Calculated properties

TaSiC₂ (P4̄m2) by SevenNet-l3i5 (machine-learned potential) -> volume 12.4 Å³ per atom
Sn₂PbSeTe₂ (P3m1) by LDA -> volume 29.3 Å³ per atom
zinc-blende indium(III) antimonide, -1% (111) biaxial strain by PBEsol -> volume 34.1 Å³ per atom; vs experiment: unstrained InSb (F-43m): volume = 33.85 Å³/atom (diffraction)
ZrSe₂ (zirconium(IV) selenide) (I4₁/amd) by r2SCAN+D3(BJ) -> volume 26.2 Å³ per atom
LiGaO2 (Pna21) by PBE -> volume 11.2 Å³ per atom; vs experiment: volume = 10.75 Å³/atom (diffraction)
rock-salt ZnS (Fm-3m) by r2SCAN -> volume 16.2 Å³ per atom; vs experiment: ZnS (10-layer polytype, P63mc): volume = 19.76 Å³/atom (diffraction)
CuAlO2 (P3m1) by SevenNet-0 (machine-learned potential) -> volume 11.3 Å³ per atom; vs experiment: CuAlO2 (R-3m): volume = 10.04 Å³/atom (diffraction)
B2 ruthenium monoaluminide (Pm3̄m) by r2SCAN+rVV10 -> volume 13.2 Å³ per atom; vs experiment: volume = 13.39 Å³/atom (diffraction)